First-principles data

We ran HSE06@PBE on half-Heusler LiNZn(110) surface (slab thickness = 5.2 Å) and found that its calculated band gap is 1.54 eV. Experiment gives bulk LiNZn (F-43m) a band gap of 1.98 eV (photoacoustic spectroscopy).

When orthorhombic GeO4Si(010) surface (Cmmm) (slab thickness = 6.1 Å) is calculated with PBEsol, the calculated band gap is 2.54 eV.

We ran HSE06 on orthorhombic AlInMgS4 (Imma) and found that its calculated band gap is 2.59 eV.

We ran PBEsol on trigonal In4Li5 (P-3m1) and found that its calculated band gap is 0.00 eV.

When a (10-10)-oriented surface of hexagonal diamond (C) (slab thickness 6.5 Å, H-passivated) is calculated with PBEsol, the calculated band gap is 2.31 eV. Experiment gives bulk C (diamond, Fd-3m) a band gap of 5.4 eV (298 K).

When a 2D sheet of 4H-CdI2 (layer count 2) is calculated with HSE06@PBE, the calculated band gap is 3.20 eV. Measurements on bulk CdI2 (P63mc) find a band gap of 3.47 eV (an indirect gap, at an unstated temperature, from the absorption edge).

We ran AM05 on monoclinic Al2Ga5InP6Sb2 (Pm) and found that its calculated band gap is 0.00 eV.

When orthorhombic PtReS2Te2(110) surface (Imm2) (slab thickness = 5.1 Å) is calculated with PBE, the calculated band gap is 0.00 eV.

When rhombohedral Al3As2Ga2P3 (R3m) is calculated with PBE, the calculated band gap is 1.20 eV.

When orthorhombic MoW(010) surface (Cmmm) (slab thickness = 11.1 Å) is calculated with r2SCAN, the calculated band gap is 0.00 eV.

When rhombohedral perovskite CuLaO3(11-20) surface (slab thickness = 5.5 Å) is calculated with LDA, the calculated band gap is 0.00 eV.

We ran PBE on monoclinic O4WZn (P2/c) and found that its calculated band gap is 2.85 eV.

We ran HSE06@PBE on monoclinic Al3AsPSb(010) surface (Cm) (slab thickness = 4.1 Å) and found that its calculated band gap is 2.53 eV.

We ran vdW-DF-cx on a sheet of WSSe (P-3m1) (2 layers) and found that its calculated band gap is 1.06 eV. When WSSe (P3m1) is measured, the optical gap is 1.89 eV (film, 1 layer, 4 K, reflectance contrast and photoluminescence).

When a sheet of Ga2SeS (P-3m1) (2 layers) is calculated with WC, the calculated band gap is 1.69 eV.

We ran PBEsol+D3(BJ) on BCT-OZn and found that its calculated band gap is 1.00 eV. Experimentally, OZn (P63mc) has a band gap of 3.3 eV (298 K).